PW91 gives wurtzite cadmium selenide [P63mc] ((0001) in-plane biaxial strain of -0.8%) (remark: without LO-TO splitting) a highest Γ-point phonon frequency of 184 cm⁻¹.

PBE predicts that Cd2HgS3 [P3m1] (+2% biaxial strain in the (0001) plane) (remark: without LO-TO splitting) has a highest Γ-point phonon frequency of 270 cm⁻¹.

MACE-MPA-0 (machine-learned potential) gives NaLiMn2Se4 [Pm] (remark: without LO-TO splitting) a highest Γ-point phonon frequency of 315 cm⁻¹.

r²SCAN gives In4SSe3 [Pm-3m] (+3% uniaxial deformation along [111]) (remark: without LO-TO splitting) a highest Γ-point phonon frequency of 150 cm⁻¹.

MACE-MPA-0 (machine-learned potential) gives GaIn2N4Y [Pm] (remark: without LO-TO splitting) a highest Γ-point phonon frequency of 566 cm⁻¹.

PBE+D3 gives alpha-tin monoxide (remark: without LO-TO splitting) a highest Γ-point phonon frequency of 479 cm⁻¹.

MACE-MPA-0 (machine-learned potential) predicts that AgCLiS3 [Cc] (remark: without LO-TO splitting) has a highest Γ-point phonon frequency of 859 cm⁻¹.

PET-OMat-S (machine-learned potential) predicts that CrHfN2 [P-6] (remark: not the ground state; without LO-TO splitting) has a highest Γ-point phonon frequency of 696 cm⁻¹.

PBE predicts that HfO8Sn3 [Cmmm] (remark: without LO-TO splitting) has a highest Γ-point phonon frequency of 729 cm⁻¹.

PET-OMAD-S (machine-learned potential) gives In2N3Sc [P3m1] (remark: without LO-TO splitting) a highest Γ-point phonon frequency of 606 cm⁻¹.

Experiment gives unstrained GaS (β, P63/mmc) a highest zone-centre phonon of 360.6 cm⁻¹ (single crystal, 298 K, A1g, highest Raman-active mode, Raman scattering). LDA gives beta-gallium(II) sulfide [P63/mmc] (-2.25% biaxial (0001) strain at constant perpendicular cell length) (remark: without LO-TO splitting) a highest Γ-point phonon frequency of 385 cm⁻¹.

Measurements on unstrained Te (trigonal, P3121) find a highest zone-centre phonon of 140 cm⁻¹ (300 K, Raman scattering). PET-OMAD-S (machine-learned potential) gives trigonal Te [P3121] (+2.25% uniaxial strain along [1-100]) (remark: without LO-TO splitting) a highest Γ-point phonon frequency of 122 cm⁻¹.